Computed values

r2SCANh gives tetragonal CsBa2Ta3O10 [P4/mmm, No. 123] a theoretical bandgap of 3.28 eV. G0W0 with spin-orbit coupling predicts that In4Se3S [R3m] has a theoretical bandgap of 1.53 eV. PBEsol gives monoclinic Zr3SnO8 [P2, No. 3] a theoretical bandgap of 3.58 eV. r²SCAN gives orthorhombic lead bismuth niobate [Cmc2_1, No. 36] a theoretical bandgap of 2.72 eV. In the lab, it shows an optical gap of 2.88 eV (at an unstated temperature, by diffuse reflectance, on a powder). HSE06 predicts that tetragonal barium bismuth niobate [I4/mmm, No. 139] has a theoretical bandgap of 2.84 eV. Experiment gives it a band gap of 3.3 eV (powder, UV-visible absorption edge). rev-vdW-DF2 gives monoclinic CuNbTe2 [P2_1/m, No. 11] a theoretical bandgap of 0.00 eV. PBE0 gives monoclinic Ag2ZrF7 [C2/c, No. 15] a theoretical bandgap of 1.43 eV. evGW0 gives monoclinic Ca2Ge3O8 [C2/m, No. 12] a theoretical bandgap of 6.15 eV.